DFT results

Task: estimate the hybrid DFT (HSE06) result for the (101̄0) facet of AlSiO₃ [No. 162] (16.4 Å thick).
Answer: valence band maximum below the vacuum level 6.71 eV

Task: estimate the DFT (r2SCAN) result for the (110) facet of La₆CN₂ [No. 2] (9.3 Å thick) (remark: doubtful: the cells may differ in a second way, such as a distortion that only some of them made, so their differences needn't come from the stated change).
Answer: mean density of states in a window of roughly ±0.2 eV centred on E_F 0.908 states/eV per atom

Q: What does MACE-MPA-0 (machine-learned potential) give for Ge_{Al} (site 5 of 5) in Al₅Ag₃ [No. 99] (sublattice concentration 1/20)?
A: The ΔE_sub is 0.37 eV.

Task: estimate the B3PW91 result for Sn₂TeSeO₁₀ [No. 5].
Answer: strong-absorption onset (α = 10 μm⁻¹) 4.615 eV, reflectivity R(λ = 589 nm) 8.556 %, index of refraction at 589 nm 1.827, k at 589 nm 0.000, index of refraction at 193 nm 1.868 and k at 193 nm 0.488

Q: What does DFT-PBEsol give for RuSrTeO₆ [No. 149] (remark: doubtful: the gap is so narrow that the bands may be crossed or inverted)?
A: The calculated VBM–CBM gap is 0.03 eV.

Q: What does MACE-MPA-0 (machine-learned potential) give for a neutral Cu interstitial in Ba2TiSnO6 [Fm-3m] (30-atom cell, from the pure elements)?
A: The formation enthalpy is 4.37 eV.

Task: estimate the HISS result for a (10-11) film of Ba2Sr7 (about 10 Å thick ({811} on the underlying cubic axes)).
Answer: calculated VBM–CBM gap 0.00 eV

Q: What does optB88-vdW give for I_{Se} in Pd₅Se₂ [No. 2] (sublattice concentration 1/8)?
A: The mean density of states in a window of roughly ±0.4 eV centred on E_F is 0.655 states/eV per atom.

Q: What does DFT-PBEsol give for Lu_{La} (7-fold site) in BiLa₃O₇ [No. 63] (sublattice concentration 1/12)?
A: The ΔE_sub is -0.07 eV.

Q: What does DFT-PBEsol give for neutral Oᵢ in Cu₇Au₅ [No. 12] (36-atom supercell)?
A: The mean density of states in a window of roughly ±0.4 eV centred on E_F is 0.290 states/eV per atom.

Task: estimate the DFT (r2SCAN) result for neutral Vac_{Ti} in TiTa₂C₃ [No. 164] (48-atom supercell).
Answer: mean outward relaxation of the nearest neighbours around the defect 0.069 Å and displacement d_max of the most displaced host atom 0.086 Å

Q: What does DFT-PBEsol give for Zn₅Ag₇Sr [No. 5]?
A: The mean density of states in a window of roughly ±0.4 eV centred on E_F is 0.340 states/eV per atom.

Q: What does DFT (r2SCAN) give for the (112̄0) facet of CuCs₅Sb₂ [No. 166] (15.9 Å thick)?
A: The calculated minimum direct energy gap is 0.576 eV.

Task: estimate the hybrid DFT (HSE06) result for γ′-trinickel aluminide.
Answer: mean density of states in a window of roughly ±0.4 eV centred on E_F 0.239 states/eV per atom, DOS spin polarization near E_F 5.42 % and largest local magnetic moment (spin contribution) 0.519 μB
Experimentally, it has an ordered moment of 0.075 μB (cubic Cu3Au type (L1_2), for Ni, magnetisation).

Task: estimate the DFT-PBEsol result for NbBiBa₂O₆ [No. 146].
Answer: calculated width of the largest electronic gap close to E_F 2.876 eV and calculated energy gap between occupied and unoccupied states 2.876 eV
In experiments on NbBiBa2O6 (double perovskite, R-3), the band gap is 2.8 eV (film, 300 K, UV-vis-NIR absorption).

Task: estimate the hybrid DFT (HSE06) result for La3YNi4O10 [Pm].
Answer: bulk modulus 143 GPa

Task: estimate the mBEEF result for SnAuAg [No. 216] (remark: doubtful: it includes the strain energy of another functional's geometry).
Answer: ΔH_f -0.17 eV atom⁻¹

Task: estimate the DFT (r2SCAN) result for AlNi₂Nd₂ [No. 71].
Answer: net spin moment 1.32 Bohr magnetons per atom

Task: estimate the rev-vdW-DF2 result for a 2D sheet of Bi₂CaO₄ [No. 166] (2-layer-thick film).
Answer: m_e* 1.36 m_e

Task: estimate the WC result for Ca3PClIBr [Pmmm] (remark: doubtful: the cell and its end members may not have kept one structure).
Answer: E_mix (ref. Ca₃PClBr₂ and Ca₃PClI₂, both P4/mmm) 4.147 meV/atom

Q: What does r2SCAN+SOC give for neutral Mo_{Ti} (12-fold site) in Mo₂WTi₃B₄ [No. 38] (30-atom supercell)?
A: The mean density of states in a window of roughly ±0.4 eV centred on E_F is 0.323 states/eV per atom.

Task: estimate the MACE-MPA-0 (machine-learned potential) result for ZnCuTi₄ [No. 123] (remark: without LO-TO splitting).
Answer: highest Γ-point phonon frequency 260 cm⁻¹

Task: estimate the hybrid DFT (HSE06) result for PdNi [P3m1] (remark: doubtful: it includes the strain energy of another functional's geometry).
Answer: ΔH_f -0.12 eV atom⁻¹

Q: What does PET-OMat-S (machine-learned potential) give for AlInPSb [No. 9] (remark: without LO-TO splitting)?
A: The highest Γ-point phonon frequency is 408 cm⁻¹.

Q: What does SOGGA give for In₄Pd₂Rh [No. 139]?
A: The mean density of states in a window of roughly ±0.4 eV centred on E_F is 0.490 states/eV per atom.

Q: What does DFT-PBEsol give for NaHCN₂ [No. 57]?
A: The a is 3.442 Å, the cell length b is 10.38 Å and the unit-cell edge length c is 6.482 Å.
As measured, it has a = 3.531, b = 10.358, c = 6.486 Å (diffraction, on the paper's own axes).

Task: estimate the hybrid DFT (HSE06) result for Ta₂VHf₂C₅ [No. 8].
Answer: V/N 11.1 Å3/atom

Task: estimate the DFT (r2SCAN) result for Al₅PdY₃ [No. 189].
Answer: a 6.992 Å, unit-cell edge length c 4.382 Å, D_calc 4.547 g/cm3, average nearest-neighbor distance 2.792 Å and shortest interatomic contact 2.731 Å

Q: What does DFT (LDA) give for the (112̄0) facet of AlZn₃ [No. 166] (8.4 Å thick)?
A: The mean density of states in a window of roughly ±0.2 eV centred on E_F is 0.293 states/eV per atom.

Q: What does SG4 give for Na_{Hf} in TiHfAsP [No. 187] (sublattice concentration 1/8)?
A: The mean density of states in a window of roughly ±0.4 eV centred on E_F is 0.421 states/eV per atom.

Task: estimate the DFT-PBEsol result for Mn_{Cu} in Al₆CuTa [No. 123] (sublattice concentration 1/4).
Answer: ΔE_sub -1.22 eV

Q: What does WC give for the (110) facet of chalcopyrite GaInSb₂ (13.4 Å thick)?
A: The electron affinity χ is 3.85 eV.